formula, space group, case, experiment, method, remark, highest optical phonon frequency at Γ [cm^-1]
GaAl₂Bi₃, Imm2, -, -, GGA-PBEsol, without LO-TO splitting, 279
chalcostibite CuSbS2, Pnma, -1.6% uniaxial strain along [010], "CuSbS2 (chalcostibite, Pnma): highest zone-centre phonon 335 cm⁻¹ (film, Raman)", HSE06, without LO-TO splitting, 353